DFT results

[EAM (force field)] Co2 Ni3 Pd1 (space group P3m1), -1.5% biaxial strain in the (0001) plane: cell volume per atom = 12 Å³/atom
[r²SCAN+rVV10] Se2 V1 (space group P3̄m1) (remark: doubtful): cell volume per atom = 21 Å³/atom
[Stillinger-Weber (force field)] CdZnS2 (space group P-4m2), +0.5% biaxial strain in the (110) plane: cell volume per atom = 22 Å³/atom
[MACE-MPA-0 (machine-learned potential)] Nb1 O4 Y1 (space group Cmmm), at 6 GPa: cell volume per atom = 13 Å³/atom [experiment: Nb1 O4 Y1 (C2/c) at ambient pressure: volume 12.22 Å³/atom (diffraction)]
[DFT (PBEsol)] InGaAlSb3 (space group P3m1), +2.25% uniaxial strain along [1-100]: cell volume per atom = 31 Å³/atom
[PET-OMat-S (machine-learned potential)] Co7 Ni1 (space group Pmm2), -1.5% biaxial strain in the (001) plane: cell volume per atom = 11 Å³/atom
[DFT-LDA] AlB2-type YB₂: cell volume per atom = 12 Å³/atom [experiment: volume 11.98 Å³/atom (diffraction)]
[DFT-LDA] S4 Sn1 W1 (space group P6̄m2): cell volume per atom = 19 Å³/atom
[DFT (PBEsol)] WMo (space group R-3m), at 6 GPa: cell volume per atom = 16 Å³/atom
[PET-OMat-S (machine-learned potential)] ordered ZnS₀.₆Te₀.₄ (space group R3m): cell volume per atom = 24 Å³/atom
[DFT (PBEsol)] 4H-ZnS, -1.5% biaxial strain in the (0001) plane: cell volume per atom = 19 Å³/atom [experiment: unstrained ZnS (4-layer polytype, P63mc): volume 19.81 Å³/atom (diffraction)]
[DFT (PBEsol)] Au3 In3 Ti2 (space group Amm2): cell volume per atom = 18 Å³/atom